First-principles data

V2CoNiSi2 (space group P-4m2), +1% biaxial strain in the (001) plane, other dimensions held; AM05 (remark: doubtful); total magnetic moment per atom 0.00 μB per atom
MnPd2 (space group Cmcm); MS-PBEl (remark: not the ground state); total magnetic moment per atom 1.54 μB per atom
CoNi4 (space group Immm), on the lattice of RuNi4; PBEsol; total magnetic moment per atom 0.85 μB per atom
TaWV2S8 (space group Pmm2), spins alternating (010) planes; BEEF-vdW; total magnetic moment per atom 0.15 μB per atom
ScFeC2 (space group Amm2), +1.6% biaxial strain in the (001) plane, other dimensions held; PBEsol; total magnetic moment per atom 0.24 μB per atom
FePd4Ni4 (space group C2/m), +1% biaxial strain in the (100) plane; HSE06 (remark: doubtful: the cells may be in different spin or electronic states, so their differences needn't come from the stated change); total magnetic moment per atom 0.89 μB per atom
MnFeCo3PtNi2 (space group P2/m), +3.6% biaxial strain in the (001) plane; PBEsol+SOC; total magnetic moment per atom 1.52 μB per atom
Fe3Pt12Al (space group P4/mmm), +2.25% biaxial strain in the (001) plane; HISS; total magnetic moment per atom 0.48 μB per atom
CaCuFeP2 (space group I-4m2); vdW-DF2 (remark: not the ground state; doubtful: it relaxed to a cell whose proportions differ from the given one's by over 8%); total magnetic moment per atom 0.46 μB per atom
IrAu5 (space group C2/m); BLYP; total magnetic moment per atom 0.07 μB per atom
MnZn3Te4 (space group R3m), spins 120° spiral; PBEsol; total magnetic moment per atom 0.00 μB per atom
Mn5Fe3 (space group Cmmm); PBEsol; total magnetic moment per atom 0.00 μB per atom
L10 iron platinum (space group P4/mmm); r2SCAN+SOC; total magnetic moment per atom 1.76 μB per atom [lab value: net moment = 1.7 μB/atom]
RhNi3Cu4 (space group I4/mmm), at 15 GPa; r²SCAN; total magnetic moment per atom 0.25 μB per atom
Fe3N (space group P-6m2); PBEsol; total magnetic moment per atom 0.67 μB per atom [lab value: Fe3N (ε, P6322): saturation moment per atom = 1.49 μB (298 K)]
Mg2RuFeO6 (space group R3), R3 order with 54% unlike pairs; PBEsol (remark: doubtful); total magnetic moment per atom 0.20 μB per atom
Mg2VO3 (space group Immm); TASK; total magnetic moment per atom 0.00 μB per atom
Hf2Co6B (space group Fm-3m), +1.5% biaxial strain in the (001) plane; PBEsol; total magnetic moment per atom 0.25 μB per atom
Co4InNi (space group P-6m2); LDA; total magnetic moment per atom 1.13 μB per atom
Gd2Cu2S5 (space group P4_2/m); PBEsol; total magnetic moment per atom 1.53 μB per atom
NbVPd6 (space group P-6m2); HSE06; total magnetic moment per atom 0.29 μB per atom
TaTiCo6 (space group Pmm2), +1% biaxial strain in the (001) plane; r²SCAN (remark: doubtful); total magnetic moment per atom 0.89 μB per atom
Pt4Ni5 (space group I4/m); PBEsol; total magnetic moment per atom 0.50 μB per atom
RuNiPtIn (space group F-43m); SOGGA; total magnetic moment per atom 0.37 μB per atom